Calculated properties

Calculations on Au4Ag7 (P-6m2) with r2SCAN+SOC yield a mean density of states in a window of roughly ±0.4 eV centred on EF of 0.269 states/eV per atom.

With DFT (PBEsol), we obtain for the (11-20) surface of BaRu2O6 (P-31m) (10.6 Å film) a mean density of states in a window of roughly ±0.2 eV centred on EF of 0.539 states/eV per atom.

With DFT (PBEsol), we obtain for a slab model of the (10-10) surface of CaHgSn (about 8 Å thick, with Au for the outermost Hg) a calculated E_gap of 0.00 eV.

Calculations on neutral vanadium on the copper site in V2Ir9Cu (P4/mmm) (48-atom cell) with r2SCAN meta-GGA yield an average outward displacement of the defect's nearest neighbors of -0.021 Å and a greatest distance moved by any host atom of 0.059 Å.

With HSE06 hybrid DFT, we obtain for Lu substituting for Sc (12-fold site) in Sc3Zn9Al2 (C2/m) (1 in 6) a substitution energy E_sub of -0.13 eV.

Calculations on the (100) surface of NbRu3 (I4/mmm) (7.7 Å film) with HSE03 yield a mean density of states in a window of roughly ±0.2 eV centred on EF of 0.851 states/eV per atom.

Calculations on imiterite (Ag2HgS2) (P2_1/c) with HSE06 hybrid DFT yield a cell volume per atom of 21.1 Å³/atom. Measurements on it find a volume of 20.34 Å³/atom (diffraction).

Calculations on a neutral Ti vacancy (site 1 of 3) in Zr3Ta2Ti3Si8 (Pm) (32-atom cell) with HSE03 yield a mean density of states in a window of roughly ±0.4 eV centred on EF of 0.352 states/eV per atom.

With rev-vdW-DF2, we obtain for rock-salt cadmium sulfide (remark: doubtful: the gap is so narrow that the bands may be crossed or inverted) a calculated E_gap of 0.13 eV. Experiment gives CdS (wurtzite, P63mc) a band gap of 2.5 eV (bulk).

Calculations on tantalum-site hafnium (HfTa) in Ta2Nb4Si5 (C2/c) (1 in 8) with r2SCAN meta-GGA yield a substitution energy E_sub of 0.01 eV.

With optPBE-vdW, we obtain for indium-site cadmium (CdIn) (6-fold site) in NiIn3 (P4_2/mnm) (1 in 24) (remark: doubtful: it includes the strain energy of another functional's geometry) a substitution energy E_sub of -0.14 eV.

With r2SCAN meta-GGA, we obtain for yttrium-site calcium (CaY) (next to 6 Zn) in YZnSn (P6_3/mmc) (1 in 12) a mean density of states in a window of roughly ±0.4 eV centred on EF of 0.141 states/eV per atom.